Calculated properties

| Crystal | Symmetry | Functional | Remark | Formation energy per atom [eV/atom] | experiment |
|---|---|---|---|---|---|
| PdPt2Te6 | R-3 | LDA | - | -0.36 | - |
| Y2Zn4AlGa3 | C222 | MACE-MPA-0 (machine-learned potential) | - | -0.42 | - |
| La2PtCuP2 | P-6m2 | PBEsol | - | -1.21 | - |
| LaAg4Al2 | I4/mmm | r2SCAN | - | -0.27 | - |
| Ag5BiF8 | C2/m | PBEsol | - | -1.25 | - |
| LiSrAs | P63/mmc | LDA | - | -1.09 | - |
| LiMgHgP | F-43m | r2SCAN | - | -0.35 | - |
| YNbGa | P4/nmm | r2SCAN | - | -0.49 | - |
| CdMg2Zn2S2Te3 | Cm | PET-OMAD-S+D3(BJ) (machine-learned potential) | - | -0.67 | - |
| Td-tungsten diselenide | - | LDA | - | -0.49 | WSe2 (P63/mmc): formation enthalpy -185.3 kJ/mol (298 K) |
| Rb2NbF4 | I4/mmm | PET-MAD-S 1.6 (machine-learned potential) | - | -2.54 | - |
| Zn4OS3 | P-43m | HSE06 | doubtful: it includes the strain energy of another functional's geometry | -1.02 | - |
| Mg2ZrN2 | P-3m1 | r2SCAN | - | -1.20 | - |
| Ni2PdSn | P4/mmm | HSE06 | doubtful: it includes the strain energy of another functional's geometry | -0.30 | - |
| ordered Ba2Sb0.5P0.5 | Cmcm | PET-MAD-S 1.6 (machine-learned potential) | - | -1.04 | - |
| CuCdVO4 | Cmcm | PBEsol | - | -1.62 | - |
| AgTaWMo | Pmmm | rSCAN | - | 0.40 | - |
| NbIr2Al | Fm-3m | vdW-DF3-opt1 | - | -0.51 | - |
| spinel CdAl2O4 | Fd-3m | MACE-MPA-0 (machine-learned potential) | - | -2.58 | formation enthalpy -1917 kJ/mol (298 K, Kubaschewski's thermochemical tables) |
| MgCd4Te5 | R3m | r2SCAN+rVV10 | - | -0.61 | - |
| Cs2K2Mg4Sb3As | I4mm | r2SCAN+SOC | - | -0.75 | - |
| V2WIn | P4/mmm | RPA@r2SCAN | doubtful: it includes the strain energy of another functional's geometry | 0.03 | - |
| Cs2K2BeBi2 | R-3m | r2SCAN+D3(BJ) | - | -0.39 | - |
| In2SeBr4 | I4/mmm | SCAN+rVV10 | - | -0.60 | - |
| CsAg2Cl2I | P2_1/m | PBEsol | - | -0.97 | - |
| LaPdBi2 | P4/nmm | HSE06 | - | -0.90 | - |
| calcium fluoride (CaF2) | Pnnm | PET-MAD-S 1.6 (machine-learned potential) | - | -4.18 | CaF2 (fluorite, Fm-3m): formation enthalpy -291.5 kcal/mol |
| ordered Sc0.5Al0.5N | P4mm | SCAN | doubtful: it includes the strain energy of another functional's geometry | -1.73 | - |
| palladium monogermanide (PdGe) | P2_13 | PBEsol | - | -0.40 | - |
| CdRhPdZn | F-43m | SCAN+rVV10 | - | -0.33 | - |
| Co2CuAl5 | Pm | LDA | doubtful: it includes the strain energy of another functional's geometry | -0.30 | - |
| MgTaCu2 | Fm-3m | r2SCAN | - | 0.13 | - |